Computed values

Task: estimate the GGA-PBEsol result for Mg2SSe (P3m1) (remark: without LO-TO splitting).
Answer: highest Γ-point phonon frequency 365 cm^-1

Q: What does GGA-PBE give for a two-dimensional structure of Ga$_{2}$TeSe (remark: doubtful)?
A: The VBM depth below vacuum is 5.22 eV.

Task: estimate the CHGNet 0.3.0 (machine-learned potential) result for Ti$_{5}$Si$_{3}$C (P6$_{3}$/mcm) (ε$_{biax}$ = +1.5% in the (0001) plane, all other strains zero).
Answer: strain energy 7.396 meV atom⁻¹ and average in-plane normal stress (+ tensile, − compressive) 5.076 GPa

Task: estimate the GGA-PBE result for Sc3P2 (P4/m) (-0.5% biaxial strain in the (001) plane).
Answer: strain perpendicular to the (001) plane 0.366 %

Q: What does PET-MAD-S 1.6 (machine-learned potential) give for MgHgS2 (P-4m2) (-3.6% biaxial strain in the (001) plane)?
A: The atomic volume is 23.8 Å³/atom.

Task: estimate the GGA-PBEsol result for MgCu (Pm$\bar{3}$m) (+2.25% shear, axes [001] and [110]).
Answer: calculated band gap 0.00 eV

Q: What does GGA-PBE give for LiNbO3-type MgSiO$_{3}$ (ε$_{biax}$ = +2.4% in the (0001) plane, all other strains zero)?
A: The lowest Γ-point phonon frequency excluding acoustic modes (imaginary reported as negative) is 253.1 cm^-1, the mean high-frequency relative permittivity is 3.470, the directionally averaged long-wavelength refractive index is 1.863 and the signed birefringence (n$_{ε}$ − n$_{ω}$) is 0.000.
As measured, unstrained MgSiO3 (enstatite (orthorhombic), Pbca) has a size of the birefringence of 0.009. As measured, unstrained MgSiO3 (Pbca) has an electronic permittivity of 2.76 (along a, 60 K, polarised infrared reflectance). As measured, unstrained MgSiO3 (enstatite (orthorhombic)) has a refractive index of 1.65 (at 589 nm, single value).

Q: What does PBE+D3(BJ) give for VMoS2Se2 (P-6m2) (on the lattice of TaMoS2Se2)?
A: The magnetic moment per atom is 0.15 μB/atom.

Q: What does HSE give for a two-dimensional structure of MoWO$_{6}$ (+1% in-plane biaxial strain)?
A: The calculated minimum direct band gap is 3.709 eV.

Q: What does HSE give for Al$_{2}$GaInN$_{4}$ (P3m1)?
A: The calculated band gap is 2.11 eV.

Task: estimate the r²SCAN result for WTiO$_{5}$ (Amm2) (ε$_{biax}$ = +2.4% in the (001) plane, all other strains zero).
Answer: strain energy 25.97 meV atom⁻¹ and average in-plane normal stress (+ tensile, − compressive) 12.95 GPa

Q: What does PET-MAD-S 1.6 (machine-learned potential) give for β-Ti3Au (Pm-3n) (+1% biaxial strain in the (001) plane)?
A: The atomic volume is 16.8 Å³/atom.
In experiments on unstrained Ti3Au (Pm-3n), the volume is 16.54 Å³/atom (diffraction).

Task: estimate the GGA-PBEsol result for ψ-In$_{2}$Au$_{3}$.
Answer: atomic volume 20.7 Å³/atom

Task: estimate the PBE0 result for Ga$_{3}$AsSb$_{2}$ (Imm2) (+3.6% shear, axes [010] and [001]).
Answer: calculated minimum direct band gap 1.255 eV

Q: What does PET-OMat-S (machine-learned potential) give for GaInCu$_{2}$Se$_{4}$ (I$\bar{4}$) (under uniaxial strain of +1.5% in the [001] direction)?
A: The strain energy is 0.684 meV atom⁻¹ and the stress along the uniaxial loading direction (positive for tension) is 0.611 GPa.

Task: estimate the GGA-PBE result for a sheet of SnI2.
Answer: VBM depth below vacuum 6.00 eV